According to r2SCAN+U, NbMn2O6 (space group P42nm) has a shear modulus μ of 81 GPa and a Young modulus of 216 GPa. According to r²SCAN, CaLi4SeI4 (space group I4/mmm) has a shear modulus μ of 14 GPa and a Young modulus of 33 GPa. At the r2SCAN+U level, inverse trirutile Cr2WO6 (space group P42/mnm) shows a shear modulus μ of 115 GPa and a Young modulus of 296 GPa. According to r2SCAN+rVV10, NiAs-type MnO (space group P63/mmc) has a shear modulus μ of 45 GPa and a Young modulus of 125 GPa. In the lab, MnO (Fm-3m) shows a shear modulus of 68.3 GPa (300 K, isotropic average). In the lab, MnO (cubic, Fm-3m) shows a Young's modulus of 173 GPa (293 K, polycrystal average from single-crystal data). According to r²SCAN, Sc2TaN3 (space group P63/mmc) has a shear modulus μ of 197 GPa and a Young modulus of 473 GPa. At the r²SCAN level, Al2GeO5 (space group C2/c) shows a shear modulus μ of 138 GPa and a Young modulus of 347 GPa. At the r²SCAN level, Y3TmSe3S3 (space group I213) shows a shear modulus μ of 26 GPa and a Young modulus of 69 GPa. At the r2SCAN+U level, CoLi5O4 (space group Aea2) shows a shear modulus μ of 54 GPa and a Young modulus of 134 GPa. At the r²SCAN level, Li2SiF6 (space group P321) shows a shear modulus μ of 31 GPa and a Young modulus of 78 GPa. At the DFT-LDA level, Os5Re4B (space group P-6m2) shows a shear modulus μ of 247 GPa and a Young modulus of 620 GPa. At the r²SCAN level, Ni2Ca2O5 (space group Pbam) shows a shear modulus μ of 63 GPa and a Young modulus of 164 GPa. At the r2SCAN+U level, Rh4Fe3MnO12 (space group P-6m2) shows a shear modulus μ of 81 GPa and a Young modulus of 217 GPa. According to r²SCAN, CoNaAs (space group P4/nmm) has a shear modulus μ of 31 GPa and a Young modulus of 76 GPa. According to r²SCAN, Li4Fe3CoAs4 (space group P-42m) has a shear modulus μ of 37 GPa and a Young modulus of 90 GPa. According to r²SCAN, MgSi (space group P21/m) has a shear modulus μ of 37 GPa and a Young modulus of 93 GPa. According to r²SCAN, Re2Si3 (space group I4/mmm) has a shear modulus μ of 68.2 GPa and a Young modulus of 189 GPa. According to r²SCAN, Be6P3N (space group P-1) has a shear modulus μ of 75 GPa and a Young modulus of 183 GPa. At the r²SCAN level, Hf3Si (space group I-4) shows a shear modulus μ of 72 GPa and a Young modulus of 182 GPa. According to r²SCAN, LiMgHfNbO6 (space group R3) has a shear modulus μ of 88 GPa and a Young modulus of 220 GPa. According to r2SCAN+U, FeCuLi2O4 (space group I-4m2) has a shear modulus μ of 93 GPa and a Young modulus of 230 GPa. At the r2SCAN+U level, CrO5P (space group Pnma) shows a shear modulus μ of 33 GPa and a Young modulus of 77 GPa. At the r2SCAN+U level, Fe2VO4 (space group Imma) shows a shear modulus μ of 60 GPa and a Young modulus of 162 GPa. According to r²SCAN, ReZr2B3 (space group Cmcm) has a shear modulus μ of 179.4 GPa and a Young modulus of 433 GPa. At the r²SCAN level, Ru2O3 (space group R-3c) shows a shear modulus μ of 60.1 GPa and a Young modulus of 168 GPa. At the r2SCAN+rVV10 level, BiCdNa3O (space group Cmcm) shows a shear modulus μ of 14 GPa and a Young modulus of 37 GPa. According to GGA-PBEsol, Al2Mn6Ti3Si2 (space group R-3m) has a shear modulus μ of 99 GPa and a Young modulus of 257 GPa. At the r²SCAN level, GaMn4V3 (space group Im-3m) shows a shear modulus μ of 80 GPa and a Young modulus of 190 GPa. At the r²SCAN level, ordered Cd0.5Zn0.5Se (space group I-42d) shows a shear modulus μ of 21 GPa and a Young modulus of 57 GPa. At the r²SCAN level, TiSi (space group I41/amd) shows a shear modulus μ of 96 GPa and a Young modulus of 238 GPa. Measurements on TiSi (Pnma) find a Young's modulus of 255 GPa (polycrystal, nanoindentation at 50 mN). At the r2SCAN+U level, AlMoB2O6 (space group Pnn2) shows a shear modulus μ of 86 GPa and a Young modulus of 221 GPa. According to r2SCAN+U, NaYCoWO6 (space group P21) has a shear modulus μ of 66 GPa and a Young modulus of 172 GPa. At the r²SCAN level, RaHfO3 (space group Pm-3m) shows a shear modulus μ of 108 GPa and a Young modulus of 267 GPa.